Calculated properties

With r2SCAN+rVV10, we obtain for Nb₆I₁₃F (Cmc2₁, no. 36) a density of 5.36 g/cm³, an energy above competing phases of 33 meV/atom and a cohesive energy of 3.79 eV/atom.

Calculations on Li4GaAl3O8 (R-3m) with r2SCAN yield a bulk modulus of 165 GPa.

Calculations on wurtzite AgBr (P63mc) with r2SCAN+rVV10 yield a volume of 30 Å³ per atom. Measurements on AgBr (Fm-3m) find a volume of 24.07 Å³/atom (diffraction).

With r2SCAN, we obtain for the (11-24) surface of BaPd2Sn (P63/mmc) a surface energy of 0.8 J/m².

Calculations on TiSiAs (P4/nmm, no. 129) with r2SCAN, quasi-harmonic to first order yield a thermal expansion along c at 300 K by r2SCAN of 8.5 10⁻⁶/K.

Calculations on a dilute As solute in FeNiSi4 (P4/mmm) with r2SCAN yield a heat of solution of As of 0.56 eV, a heat of solution of As at saturation of 0.71 eV, a change of volume by one atom of As of 2.9 Å³ and an excess of the heat at saturation over that from the element of 0.14 eV.

Calculations on a (102)-oriented surface of MnCoSi₂ (P2₁, no. 4) with r2SCAN yield a surface energy of 1.8 J/m².

Calculations on CuAl₃O₆ (C2, no. 5) with r2SCAN+U, Reuss's bound at 300 K yield a Reuss bulk modulus at 300 K by r2SCAN+U of 230.9 GPa.

With r2SCAN, we obtain for NiPdAl₂Si₂ (P4̄m2, no. 115) a shear modulus of 66 GPa and a Young's modulus of 172 GPa.

With r2SCAN+rVV10, we obtain for Li₃Zn₂SbO₆ (C2/m, no. 12) a density of 5.38 g/cm³, an energy above competing phases of 5 meV/atom and a cohesive energy of 4.25 eV/atom.

Calculations on Ta₇B₂C₆ (P3̄m1, no. 164) with revTPSS yield a density of 14.20 g/cm³ and a states at Fermi level of 0.32 per eV per atom.

With r2SCAN, we obtain for Ca4Ir3 (I-43d) (remark: the magnetic order is undecided) a net magnetic moment of 0.1 μB per atom.